Calculations on K4Ti2NH2OF15 (P1, triclinic) with DFT (r2SCAN) yield a formation energy from the elements of -2.8 eV per atom.

Calculations on Ti4Fe3Cu (Im-3m, cubic) with DFT (r2SCAN) yield a formation energy from the elements of -0.2 eV per atom.

Calculations on GeMoSe5 (P21) with r2SCAN+rVV10 yield a formation energy from the elements of -0.4 eV per atom.

Calculations on PdIn2GeTe5 (P2_1/m, monoclinic) with r2SCAN+rVV10 yield a formation energy from the elements of -0.3 eV per atom.

Calculations on BiSi2Se6 (P2_1, monoclinic) with r2SCAN+rVV10 yield a formation energy from the elements of -0.4 eV per atom.

With DFT (r2SCAN), we obtain for Zr4PtGa3 (Amm2) a formation energy from the elements of -0.8 eV per atom.

With DFT (r2SCAN), we obtain for CoZn (P-6m2, hexagonal) a formation energy from the elements of 0.0 eV per atom.

With DFT (r2SCAN), we obtain for La3Th4Ga3 (P2_1/m, monoclinic) a formation energy from the elements of -0.4 eV per atom.

Calculations on BaTi2Se5 (Cm) with DFT (r2SCAN) yield a formation energy from the elements of -1.6 eV per atom.

With DFT (r2SCAN), we obtain for MgRu5 (Pbcm, orthorhombic) a formation energy from the elements of 0.0 eV per atom.

With DFT (r2SCAN), we obtain for Cd3NiCr8S16 (Cc, monoclinic) a formation energy from the elements of -1.0 eV per atom.

With DFT (r2SCAN), we obtain for SrTeF6 (Fdd2) a formation energy from the elements of -3.0 eV per atom.

With DFT (PBEsol), we obtain for ThC (P-3m1) a formation energy from the elements of -0.2 eV per atom. When ThC (Fm-3m) is measured, the formation enthalpy is -123.8 kJ/mol (298 K, standard enthalpy of formation).

With DFT (r2SCAN), we obtain for Ag3Ge2 (Cmcm, orthorhombic) a formation energy from the elements of 0.3 eV per atom.

Calculations on MoGe3P5 (P6_3/mmc, hexagonal) with DFT (r2SCAN) yield a formation energy from the elements of -0.2 eV per atom.

Calculations on La8Be7AlGe4Si4 (P63mc) with DFT (r2SCAN) yield a formation energy from the elements of -0.7 eV per atom.

With DFT (r2SCAN), we obtain for AuInHfF6 (Cmme, orthorhombic) a formation energy from the elements of -3.0 eV per atom.

With DFT (r2SCAN), we obtain for CuMgGe3N5 (P2_1, monoclinic) a formation energy from the elements of -0.3 eV per atom.

With r2SCAN+rVV10, we obtain for ZnSbCl7 (C2/m, monoclinic) a formation energy from the elements of -1.1 eV per atom.

With DFT (r2SCAN), we obtain for BaLa5Ga3 (Pnma, orthorhombic) a formation energy from the elements of -0.5 eV per atom.

Calculations on SrY2Se4 (C2/m) with DFT (r2SCAN) yield a formation energy from the elements of -2.3 eV per atom.

Calculations on TaCo4Ge4 (P63mc) with DFT (r2SCAN) yield a formation energy from the elements of -0.1 eV per atom.

Calculations on YAlAs2 (P3m1, trigonal) with r2SCAN+rVV10 yield a formation energy from the elements of -1.0 eV per atom.

Calculations on MnTcO3 (R32, rhombohedral) with hybrid DFT (HSE06) yield a formation energy from the elements of -1.7 eV per atom.

Calculations on Ba2LuO5 (P-1, triclinic) with DFT (r2SCAN) yield a formation energy from the elements of -2.7 eV per atom.

With r2SCAN+U, we obtain for Ba2CaCoFe2F14 (C2/c, monoclinic) a formation energy from the elements of -3.3 eV per atom.

Calculations on Ni2IrO5 (Pc) with r2SCAN+U yield a formation energy from the elements of -1.0 eV per atom.

Calculations on Sc3RhB2 (Pbcm, orthorhombic) with DFT (r2SCAN) yield a formation energy from the elements of -0.8 eV per atom.

Calculations on Ni2SnRuO6 (P2_1/m, monoclinic) with r2SCAN+U+rVV10 yield a formation energy from the elements of -1.4 eV per atom.

With r2SCAN+rVV10, we obtain for Mg4MnBi2Te2 (P3m1, trigonal) a formation energy from the elements of -0.5 eV per atom.

Calculations on LuB3O6 (Ibam, orthorhombic) with DFT (r2SCAN) yield a formation energy from the elements of -2.9 eV per atom.

Calculations on Co4Ga (I4/m, tetragonal) with DFT (r2SCAN) yield a formation energy from the elements of 0.0 eV per atom.